DFT results

| compound | space group | functional | remark | result | measured |
|---|---|---|---|---|---|
| Na<sub>2</sub>NiO<sub>6</sub>Ru | P2<sub>1</sub>/c, #14 | r2SCAN+U | - | calculated density 4.73 g cm⁻³ | - |
| CdNa<sub>2</sub> | Ibam, #72 | r2SCAN+rVV10 | - | magnetic moment per atom 0.0 μB per atom | - |
| Ba<sub>2</sub>O<sub>6</sub>SnW | R3, #146 | r²SCAN | - | magnetic moment per atom 0.0 μB per atom | - |
| Hf<sub>2</sub>MoRe<sub>3</sub> | Amm2, #38 | PET-MAD, harmonic (on a structure that the potential relaxed and DFT didn't) | - | lowest Γ-point optical phonon frequency from a machine-learned potential (negative if imaginary) 71 cm⁻¹; highest Γ-point phonon frequency without LO-TO splitting (machine-learning potential) 323 cm⁻¹; lowest phonon frequency at cell-doubling wavevectors from a machine-learning potential (negative if imaginary) 36 cm⁻¹; wavenumber of the largest imaginary mode from a machine-learned force field (written as negative, 0 if absent) 0 cm⁻¹; MLIP maximum phonon frequency 323 cm⁻¹; mean phonon frequency ⟨ω⟩ (MLIP) 129 cm⁻¹ | - |
| AgKSe | P4/nmm, #129 | GGA-PBE | - | atomic volume 27 Å³/atom | volume = 25.84 Å³/atom (diffraction) |
| rhodium(III) oxide hydroxide | Fdd2, #43 | r2SCAN+D4 | - | atomic volume 8 Å³/atom | - |
| chalcopyrite cadmium silicon diarsenide | - | DD-r2SCANH with spin-orbit coupling | - | calculated E<sub>gap</sub> 1.5 eV | band gap = 1.6 eV (chalcopyrite, 298 K) |
| Cl<sub>5</sub>RbTl<sub>4</sub> | P2<sub>1</sub>, #4 | r2SCAN+rVV10 | - | atomic volume 31 Å³/atom | - |
| RbLaEuF6 | P-6 | r²SCAN | the magnetic order is undecided | max. atomic moment 6.78 μ_B; magnetization 0.57 T; energy gain of the FM state over the most stable alternative spin configuration 0.0 meV per magnetic atom | - |
| Li2CdSiS4 | I-42m | HSEsol | - | magnetic moment per atom 0.0 μB per atom | - |
| Ag2Se | Cmc21 | HSE06 | - | calculated min. direct gap 1.21 eV | Ag2Se (P212121): band gap = 0.08 eV (293 K) |
| AuH<sub>2</sub>K | I4/mcm, #140 | an optimally tuned hybrid (PBE-based) | - | SR exact-exchange weight from optimal tuning 37.0 %; spread of the WF selected for tuning 2.53 Å² | - |
| CsRb2OCl | I4/mcm | HSE06 | - | calculated E<sub>gap</sub> 1.7 eV | - |
| Al<sub>2</sub>Ni<sub>3</sub> | R-3m, #166 | r²SCAN | - | enthalpy of formation -0.6 eV per atom | - |
| LiBO2 | Cc | DD-RSH-CAM | - | calculated lowest direct band-to-band transition energy minus band gap in DD-RSH-CAM 0.19 eV | - |
| KO<sub>6</sub>Os<sub>2</sub> | P-31m, #162 | LDA | - | magnetic moment per atom 0.0 μB per atom | - |